Calculated properties

Calculations on tetragonal ordered Hf0.5Ti0.5O2 [P-4m2, #115] with PBE (remark: doubtful: it includes the strain energy of another functional's geometry) yield an energy of formation of -3.19 eV/atom. Measurements on HfTiO4 (orthorhombic alpha-PbO2 type, disordered, Pbcn) find a formation enthalpy of -2034 kJ/mol (powder, 298 K, oxide-melt solution calorimetry with tabulated oxide enthalpies).
Calculations on tetragonal TiMoN (titanium molybdenum nitride) [I-4m2, #119] (uniaxially strained by -1% along [001]) with PBEsol yield a lattice constant a of 4.214 Å, a lattice constant c of 7.871 Å, a density of 7.500 g/cm³, a mean distance to the nearest neighbour of 2.055 Å, a shortest distance from Mo to its first shell of neighbours of 2.050 Å and a longest distance from Mo to its first shell of neighbours of 2.109 Å.
With LAK, we obtain for orthorhombic YScAl2N4 (yttrium scandium aluminum nitride) [Pmm2, #25] a hole mass (harmonic mean over directions) of 0.443 m_e.
With PBEsol, we obtain for monoclinic Ag6BiSbO8 [P2, #3] a mean distance from the Ag site to its first shell of neighbours of 2.542 Å.
Calculations on tetragonal ordered BaZr0.5Ti0.5O3 [P4/mmm, #123] (-1% isotropic strain within the (110) plane) with rev-vdW-DF2 yield a theoretical band gap of 2.14 eV. In experiments on unstrained BaZr0.5Ti0.5O3 (alloy, Pm-3m), the band gap is 3.3 eV (diffuse reflectance).
With LDA, we obtain for monoclinic ordered GeS0.75Se1.25 [C2, #5] ((001)-plane biaxial strain: +2%, cell clamped out of plane) a theoretical smallest direct gap of 1.688 eV.
Calculations on Ba3ZrTi2O9 [P-3m1] with rigid-ion Morse (force field) yield a bulk modulus of 166 GPa.
With LDA, we obtain for trigonal ordered MoS1.5Se0.5 [P3m1, #156] (uniaxially strained by -3% along [1-100]) (remark: doubtful: it includes the strain energy of another functional's geometry) an energy relative to the unstrained cell of 5.102 meV/atom.
With r2SCAN, we obtain for rhombohedral Ga2NP [R-3m, #166] a theoretical band gap of 0.00 eV.
With PET-OMAD-S+D3(BJ) (machine-learned potential), we obtain for cubic AgCl (silver chloride) [Pm-3m, #221] a volume of 17.7 Å³/atom. As measured, AgCl (Fm-3m) has a volume of 21.33 Å³/atom (diffraction).
With LDA, we obtain for an ultrathin sheet of Hf2VS6 (hafnium vanadium sulfide) a net moment of 0.11 μB/atom.
Calculations on monoclinic MgZnSiO4 [C2/m, #12] (uniaxially strained by -1% along [010]) with r2SCAN yield a longest distance from O to its first shell of neighbours of 1.660 Å and a mean transverse strain of 0.371 %.